Computed values

[PET-OMat-S (machine-learned potential)] ScInN2 (space group P3m1): volume = 15 Å³/atom
[DFT (PBE)] B4P3N (space group P-43m): Vickers hardness (empirical estimate) = 27.50 GPa, longitudinal speed of sound in a polycrystal = 11.86 km/s, transverse speed of sound in a polycrystal = 7.724 km/s, elastic Debye temperature = 1162 K
[r2SCAN meta-GGA] CaC2 (space group I4/mmm), +1.6% biaxial strain in the (100) plane: theoretical smallest direct gap = 2.741 eV
[PET-MAD-S 1.6 (machine-learned potential)] HfNbGe2 (space group P4/mmm): formation energy = -0.4 eV/atom
[PW91] fcc Pd (remark: doubtful): density of states within about 0.4 eV of the Fermi level = 1.601 states/eV per atom
[DFT-LDA] ZrHfC2 (space group P-6m2): volume = 12 Å³/atom
[DFT-LDA] TaAs2 (space group C2/m): volume = 17 Å³/atom
[DFT (PBEsol)] rock-salt YSe, biaxial ε_∥ = -1%, (001) plane: density = 6.170 g/cm³, mean distance to the nearest neighbour = 2.816 Å, shortest distance from Se to its first shell of neighbours = 2.816 Å, longest distance from Se to its first shell of neighbours = 2.849 Å, strain normal to the (001) plane = 0.145 %
[r2SCAN meta-GGA] rock-salt ZrC (space group Fm-3m), at 4 GPa (remark: without LO-TO splitting): highest zone-center phonon frequency = 420 cm-1; vs experiment: ZrC (Fm-3m) at ambient pressure: zone-centre TO phonon 13 THz (zone-centre optical mode, TO and LO not distinguished)
[DFT (PBEsol)] cubic antiperovskite Ca3NSb, uniaxial strain ε = -1.6% along [001]: bulk modulus = 65 GPa
[rev-vdW-DF2] BSb (space group Fmm2) (remark: doubtful): volume = 24 Å³/atom
[DFT (PBEsol)] delafossite AgInO2, P = 20 GPa: lowest optical phonon at the zone centre (negative if imaginary) = 69.28 cm⁻¹
[AM05] IrAgCu2 (space group I-4m2): density of states within about 0.2 eV of the Fermi level = 0.694 states/eV per atom, mean Fermi velocity = 2.632 10⁵ m/s
[DFT (PBEsol)] MgAg2Zn (space group Fm-3m): bulk modulus = 93 GPa
[DFT-LDA] rock-salt KBr (space group Fm-3m): hole mass (harmonic mean over directions) = 1.182 m_e
[DFT (PBEsol)] wurtzite HgS (space group P63mc): volume = 26 Å³/atom; vs experiment: HgS (F-43m): volume 25.05 Å³/atom (diffraction)